Simulation summary

crystal; space group; system; theory; transverse acoustic velocity v_T in polycrystalline form [km s⁻¹]; elastic Debye temperature θ_D [K]; experimental value
SnZrSrBaO₆; P4₂/mmc; -; rigid-ion Morse (force field); 3.954; 540.3; -
W₂VNb; P2/m; -; GGA-PBE; 2.400; 319.6; -
NbP; P6₃/mmc; NiAs-type before relaxation; GGA-PBEsol; 4.177; 554.1; -
Sn₂GeSi; Pmm2; -; LDA; 2.550; 281.9; -
zinc-blende SnGe; -; -; GGA-PBE; 2.332; 248.1; -
wurtzite InP; -; -; GGA-PBE; 2.595; 288.9; "InP (sphalerite, F-43m): Debye temperature = 412 K (140 K, calorimetric, from heat capacity at the stated temperature); InP (zincblende, F-43m): transverse speed of sound = 3.1 km/s (300 K)"
rock-salt NbN; -; -; r²SCAN; 3.933; 595.0; "Debye temperature = 363 K (calorimetric, heat capacity); NbN (hexagonal epsilon-NbN, P63/mmc): transverse speed of sound = 4.91 km/s (ceramic, 300 K, ultrasonic interferometry)"
InYN₂; C2/m; ordered C2/m structure; PET-OMat-S (machine-learned potential); 3.601; 494.0; -
AlScO₃; R3̄; R3 ordered phase, 36% dissimilar pairs; SevenNet-0 (machine-learned potential); 4.661; 712.9; AlScO3 (perovskite, Pnma): transverse speed of sound = 5.72 km/s (isotropic aggregate)
AlIn₂P₂As; P3m1; -; GGA-PBEsol; 2.736; 312.7; -
TaCr; Cmmm; -; GGA-PBE; 2.410; 326.1; -
MnPt3; Pm-3m; on the lattice of MnNi3; GGA-PBE; 3.327; 495.9; -
ZnCd₂MgO₄; Pm; -; RPBE; 2.283; 312.5; -
Al₃As₂Sb; Imm2; -; GGA-PBE; 3.050; 342.1; -
ZrHfN₂; P6̄m2; -; PET-OMat-S (machine-learned potential); 3.693; 534.1; -
SnAl₄O₈; C2/m; -; GGA-PBEsol; 4.524; 682.6; -
wurtzite AlP; P6₃mc; -; r²SCAN; 4.642; 561.8; AlP (F-43m): Debye temperature = 687 K (300 K)
Sr2YInTe5; Cmc21; -; GGA-PBE; 1.713; 173.8; -
GaLiSe₂; Ama2; -; PET-OMat-S+D3(BJ) (machine-learned potential); 1.997; 234.9; -
ZnCdSSe; Pmm2; -; GGA-PBE; 2.108; 241.5; -
B2 MoW; -; -; GGA-PBE; 3.037; 400.7; -
Al4PAs3; Pmm2; -; GGA-PBE; 3.544; 412.9; -
AlGa₃As₄; P4̄m2; -; GGA-PBE; 2.939; 337.7; -
ZnMg₄S₅; C2/m; -; GGA-PBE; 4.015; 509.4; -
CoRh; Fd3̄m; -; MACE-MPA-0 (machine-learned potential); 3.405; 479.8; -
NiF₂; P4₂/mnm; lattice parameters set to MnF₂ values; GGA-PBE; 2.641; 363.6; unstrained NiF2 (rutile, P42/mnm): transverse speed of sound = 3.088 km/s (300 K, isotropic Hill average from single-crystal elastic constants, ultrasonic pulse), Debye temperature = 461.9 K (300 K, from elastic constants, from Hill average sound velocities at room temperature, ultrasonic pulse)
SnCsI₂Br; Imma; ordered C2/m structure; GGA-PBE; 1.414; 129.6; -
AlIn₂Sb₃; C222₁; -; GGA-PBEsol; 2.104; 218.6; -
SnSi₄Ge₅; I4̄; -; GFN1-xTB (tight binding); 2.966; 342.4; -
Al₃AsSb₂; P3m1; -; LDA; 2.878; 320.1; -
cubic TiBaO₃; Pm3̄m; -; GGA-PBEsol; 4.349; 616.6; TiBaO3 (P4mm): transverse speed of sound = 3.03 km/s (density 5.5 g/cm3)
SnSi₇; Pmm2; -; GGA-PBEsol; 4.203; 498.4; -